## Ir4Mn3Al (No. 229)
MACE-MPA-0 (machine-learned potential) results
remark: without LO-TO splitting
highest optical phonon frequency at Γ: 303 cm^-1

## SrSnSe3 (No. 186)
MACE-MPA-0 (machine-learned potential) results
remark: without LO-TO splitting
highest optical phonon frequency at Γ: 201 cm^-1

## PbGeCSi (No. 156)
DFT (PBEsol) results
remark: without LO-TO splitting
highest optical phonon frequency at Γ: 731 cm^-1

## delafossite copper indium oxide (No. 166), under biaxial strain of +1% in the (10-10) plane, other dimensions fixed
DFT (PBEsol) results
remark: without LO-TO splitting
highest optical phonon frequency at Γ: 631 cm^-1
expt.: unstrained CuInO2 (3-layer polytype, R-3m): highest zone-centre phonon = 678 cm⁻¹ (powder, Raman)

## rocksalt lead telluride
DFT-LDA results
remark: without LO-TO splitting
highest optical phonon frequency at Γ: 51 cm^-1
expt.: highest zone-centre phonon = 31.46 cm⁻¹ (rocksalt, 296 K, inelastic neutron scattering)

## Rb4GaTaF12 (No. 164)
PET-MAD-S 1.6 (machine-learned potential) results
remark: without LO-TO splitting
highest optical phonon frequency at Γ: 676 cm^-1

## tantalum ditelluride (TaTe2), free-standing 2D crystal
DFT (PBE) results
remark: without LO-TO splitting
highest optical phonon frequency at Γ: 216 cm^-1

## Al4As3Sb (No. 8)
GFN1-xTB (tight binding) results
remark: without LO-TO splitting
highest optical phonon frequency at Γ: 367 cm^-1